DFT results

Within DFT-r2SCAN, a sheet of CuSe is found to have a DOS within ~0.2 eV of EF of 0.677 states/eV per atom.

TiNbMo2N4 (Cm, no. 8) was studied in DFT-r2SCAN, where its volume per atom equals 10 Å^3/atom.

HfZrS3Se (P3m1, no. 156) (+3.6% biaxial strain in the (0001) plane) was studied in PBE+D3(BJ), where its E_strain equals 26.11 meV per atom and its ⟨σ∥⟩ (tension positive) equals 4.986 GPa.

SnGa4Te7 (P-3m1, no. 164) was studied in PBE+D3(BJ), where its formation energy equals -0.2 eV atom⁻¹.

Within WC, Au2AlSn (P-6m2) (-2.25% uniaxial strain along [0001], other dimensions held) is found to have a DOS within ~0.2 eV of EF of 0.284 states/eV per atom and an average band velocity magnitude at EF of 10.83 10⁵ m/s.

Within DFT-PBE, ordered W0.5Mo0.5O3 (P2_1, no. 4) is found to have a calculated Eg^dir of 1.408 eV.

smithsonite (ZnCO3) (R-3c) (+1.5% biaxial strain in the (10-10) plane) was studied in PET-OMat-S (machine-learned potential), where its volume per atom equals 10 Å^3/atom. Experiment gives unstrained ZnCO3 (R-3c) a volume of 9.39 Å³/atom (diffraction).

PbCdS2 (R3m, no. 160) was studied in revPBE, where its electron effective mass m* equals 0.74 mₑ.